HSE06 hybrid DFT run on BaLu2ThO6 (space group Pmn2_1) finished: atomic volume = 15 A^3/atom
r2SCAN meta-GGA run on LuTi2Se4 (space group C2/m) finished: net magnetic moment μ = 0.0 μB/atom
r2SCAN meta-GGA run on Y2CoIn8 (space group P4/mmm) finished: formation energy from the elements = -0.4 eV per atom
HSE06 hybrid DFT run on CaSnF6 (space group Fm-3m) finished: net magnetic moment μ = 0.0 μB/atom
HSE06 hybrid DFT run on RbTl4Br5 (space group R-3m) finished: computed band gap = 3.1 eV
r2SCAN meta-GGA run on Nb5Al3B (space group P63/mcm) finished: net magnetic moment μ = 0.0 μB/atom
r²SCAN+rVV10 run on Rb2LiBiBr6 (space group C2/m) finished: net magnetic moment μ = 0.0 μB/atom
r2SCAN meta-GGA run on PmPaO4 (space group I4_1/amd) finished: atomic volume = 13 A^3/atom
r²SCAN+rVV10 run on KMnFeF6 (space group Pmmm) finished: D_calc = 3.39 g/cm^3, formation energy ΔEcp relative to the most competing phases = 15 meV/atom, atomization energy per atom = 4.49 eV per atom
r2SCAN meta-GGA run on CsNa2AuO2 (space group Pnnm) finished: net magnetic moment μ = 0.0 μB/atom
r2SCAN meta-GGA run on PtAu (space group P6_3mc) finished: computed band gap = 0.0 eV [measured: Au0.5Pt0.5 (alloy): band gap = 0 eV (metallic, no gap)]
r²SCAN+U run on MgZr5V4F30 (space group R-3) finished: D_calc = 3.19 g/cm^3, formation energy ΔEcp relative to the most competing phases = 2 meV/atom
r2SCAN meta-GGA run on MnVO3 (space group Pna2_1) (remark: the magnetic order is undecided) finished: maximum magnetic moment on an individual atom = 3.83 μB, magnetic polarization J = 1.29 T, absolute DOS spin polarization at EF = 100 %, E(lowest non-FM order) − E(FM) = 0.0 meV per magnetic atom
r2SCAN meta-GGA run on Pb2BiO2(AsO4) (space group Cmc21) finished: formation energy from the elements = -1.4 eV per atom
r2SCAN meta-GGA run on Ru4Si3Te (space group R3), no spin finished: shear modulus of elasticity = 23 GPa, Young's modulus of elasticity = 64 GPa
r²SCAN+rVV10 run on L21 Ru2MnSb finished: net magnetic moment μ = 0.0 μB/atom
r2SCAN meta-GGA run on K2CaCuF6 (space group P4/mmm) (remark: the magnetic order is undecided) finished: maximum magnetic moment on an individual atom = 0.80 μB, magnetic polarization J = 0.00 T, E(lowest non-FM order) − E(FM) = -1 meV per magnetic atom
DFT (PBE) run on Sc2NiB6 (space group Pmma) finished: net magnetic moment μ = 0.0 μB/atom
r2SCAN meta-GGA run on U (space group Cmcm) finished: atomic volume = 20 A^3/atom [measured: volume = 20.75 Å³/atom (diffraction)]
r²SCAN+U run on Li2CrCl4 (space group Cmmm) finished: net magnetic moment μ = 0.0 μB/atom
r²SCAN+rVV10 run on PoSeS (space group P3m1) finished: D_calc = 6.40 g/cm^3, formation energy ΔEcp relative to the most competing phases = -26 meV/atom, atomization energy per atom = 2.85 eV per atom
DFT (PBE) run on Na4VO4F (space group Cc) finished: D_calc = 2.42 g/cm^3, formation energy ΔEcp relative to the most competing phases = 18 meV/atom, atomization energy per atom = 4.60 eV per atom
r²SCAN+rVV10 run on Au3Hg (space group R-3m) finished: atomic volume = 18 A^3/atom
DFT-LDA run on Sc4N2S3 (space group C2/m), compare: mixture finished: V_LDA = 16.45 A^3/atom, formation energy in the local density approximation = -2.088 eV per atom
r²SCANh run on Cu2GaAlSe4 (space group I-4) finished: net magnetic moment μ = 0.0 μB/atom
r2SCAN meta-GGA run on KNi5Ge3 (space group Cmcm) finished: formation energy from the elements = -0.2 eV per atom
r²SCAN+rVV10 run on RaBa2Sb2 (space group Pnma) (remark: the crystal is unstable) finished: decomposition energy for release of solid Sb = 2.08 eV per Sb atom
r2SCAN meta-GGA run on CsPbBiF6 (space group C2/m) finished: D_calc = 6.53 g/cm^3, formation energy ΔEcp relative to the most competing phases = 30 meV/atom, atomization energy per atom = 3.90 eV per atom
r²SCAN+U run on Mn2VSbO6 (space group P21/c) finished: computed minimum direct energy gap = 1.58 eV
DFT (PBEsol) run on monoclinic copper(II) fluoride (space group P2_1/c) finished: net magnetic moment μ = 0.0 μB/atom
r²SCAN+U run on CdNiAlO4 (space group C2/c) finished: largest altermagnetic splitting between spin-up and spin-down bands = 0.26 eV, average altermagnetic (AM) splitting of opposite-spin bands = 0.054 eV, energy of the lowest non-altermagnetic order relative to the lowest altermagnetic order = 2.2 meV per magnetic atom
r²SCAN+U+rVV10 run on molybdenum triiodide (MoI3) (space group P6_3/mcm) finished: net magnetic moment μ = 0.0 μB/atom